Computed values

When Sr3In3SnGe2H3 (R3) is calculated with rSCAN (remark: doubtful: it includes the strain energy of another functional's geometry), the energy of mixing from SrInGeH and SrInSnH in the P3m1 structure is 2.652 meV/atom.
When GeHfN₂O (Cc) is calculated with PBEsol (remark: doubtful: two programs disagree under PBEsol), the bulk modulus is 81 GPa.
We ran HSE06 on neutral v_Al in AlCNNb (P3m1) (36-atom supercell) and found that its density of states within about 0.4 eV of the Fermi level is 0.222 states/eV per atom.
We ran GW (G₀W₀@r²SCAN) on neutral Csᵢ in CsF₆HgSc (P312) (27-atom supercell) and found that its computed gap between filled and empty levels is 2.918 eV.
We ran MACE-MPA-0 (machine-learned potential) on Co₃Ir₃Mn₃PbSi₂ (Imm2) and found that its volume is 13.6 Å³ per atom.
When the (001) face of NbNi₂ (I4/mmm) (11.7 Å thin film) is calculated with HSEsol, the computed band gap is 0.00 eV.
When Ag3Au3In2 (C2) is calculated with PBEsol, the energy of mixing from Ag3In and Au3In in the I4/mmm structure is -33.20 meV/atom.
We ran HSE03 on the (112̄0) face of silver orthotellurate (R3̄) (5.1 Å thin film) and found that its computed smallest direct gap is 0.981 eV.
We ran HSE06 on Ir substituting for W in BaWO4 (C2/c) (1 in 4) and found that its lattice constant a is 5.656 Å, its lattice constant c is 12.77 Å, its mean distance from the doped site to its 4 nearest neighbours is 1.791 Å and its change in volume per atom is 0.343 %.
We ran vdW-DF2 on La2AgAuGa4 (Amm2) and found that its density of states within about 0.4 eV of the Fermi level is 0.541 states/eV per atom.
When the (100) face of BaCaLa (P4/nmm) (9.8 Å thin film) is calculated with HSE06, the density of states within about 0.2 eV of the Fermi level is 1.186 states/eV per atom.
Experimentally, Cs2SnBr4I2 (alloy, Fm-3m) has an optical gap of 1.63 eV (film, UV-vis-NIR absorption edge). When a neutral Sn vacancy in Cs2SnBr4I2 (I4/mmm) (36-atom cell) is calculated with rev-vdW-DF2, the computed widest gap near the Fermi level is 0.731 eV and the computed gap between filled and empty levels is 0.731 eV.
We ran PBEsol on CdSnWO6 (P42nm) (remark: without LO-TO splitting) and found that its highest zone-center phonon frequency is 854 cm⁻¹.
We ran HSE06 on the (100) face of BeBr₄Cu₂ (I4̄2m) (8.4 Å thin film) and found that its ionization potential is 6.90 eV.
When neutral v_Y in FePd₆Y (P4/mmm) (32-atom supercell) is calculated with r2SCAN, the mean outward shift of the defect site's first shell of neighbours is -0.062 Å and the largest shift of a host atom is 0.148 Å.
We ran PBEsol on ordered LaSe₁.₇₅S₀.₂₅ (P1) and found that its energy of mixing from LaSe2 and LaS2 in the P21/c structure is -1.946 meV/atom.
We ran HSE06 on the (110) face of GaIn₂Sb₃ (C2/m) (8.6 Å thin film) and found that its work function is 4.45 eV.
We ran PBEsol+D3(BJ) on neutral v_S in ordered MgS₀.₅Te₀.₅ (R3m) (relative to the pure elements, supercell of 64 atoms) (remark: doubtful: it includes the strain energy of another functional's geometry) and found that its formation energy is 4.69 eV.
When As_Se (next to 1 In) in InSe₃Y (R3m) (1/21 substitution) is calculated with r²SCAN+rVV10+SOC (remark: doubtful: it includes the strain energy of another functional's geometry), the substitution energy is 2.40 eV.
When In₂SSe₃Zn (Cm) is calculated with PET-OMat-S (machine-learned potential), the transverse speed of sound in a polycrystal is 1.993 km/s and the elastic Debye temperature is 218.9 K.
When the (101) face of CuGa₄Pt (P4/mmm) (10.1 Å thin film) is calculated with r²SCAN+SOC, the computed band gap is 0.00 eV.
We ran PBEsol on LuCuAl (P31m) and found that its density of states within about 0.4 eV of the Fermi level is 0.501 states/eV per atom.
When Rb2Li2PbO4 (C2/m) is calculated with PBEsol, the hole mass (harmonic mean over directions) is 2.077 m_e, the shear modulus (Hill average) is 32.30 GPa, the Young's modulus (Hill average) is 82.53 GPa, the Poisson's ratio (Hill average) is 0.277 and the longitudinal speed of sound in a polycrystal is 4.222 km/s.
We ran HSE12+SOC on the (010) face of BiFO₃S (P2₁/m) (7.1 Å thin film) and found that its computed band gap is 3.86 eV.